Q: What does r²SCAN give for the (302) surface of Zr4Mn3Fe3Co2 in Amm2?
A: The surface energy σ is 2.20 J/m².

Q: What does DD-r2SCANH with spin-orbit coupling give for MoNbInO7 in P-3?
A: The calculated bandgap energy is 5.36 eV.

Task: estimate the r2SCAN+rVV10 result for the (331) surface of CaPtBi in F-43m.
Answer: surface energy σ 0.95 J/m²

Q: What does r²SCAN give for Ir4Ru4Pr3CsSi8 in P4/mmm?
A: The ΔHf is -0.87 eV atom⁻¹.

Q: What does r2SCAN+rVV10 give for RaB6(211) in Pm-3m?
A: The surface energy σ is 2.30 J/m².

Task: estimate the OFR2 result for Ni4Al3Si5 in R3m.
Answer: ΔHf -0.50 eV atom⁻¹

Task: estimate the r²SCAN result for RhGeO4(010) in Cmmm (slab: large).
Answer: r2SCAN Ead(OOH) 4.54 eV

Task: estimate the r²SCAN result for WHfC2 in R3m.
Answer: elastic shear modulus 216 GPa and Young's modulus 526 GPa

Q: What does r²SCAN give for chromium germanium carbide MAX phase?
A: The bulk modulus is 95 GPa.
Measurements on it find a bulk modulus of 182 GPa (compression to 50 GPa).

Q: What does r²SCAN give for Li2Hf3N4 in P63mc?
A: The V/N is 10.7 Å3/atom.

Task: estimate the r²SCAN result for ordered Mg0.5Zn0.5O in Pmc2_1.
Answer: ΔHf -2.25 eV atom⁻¹

Q: What does r²SCAN give for AcLuGdO3N in Pnma?
A: The V/N is 14.8 Å3/atom.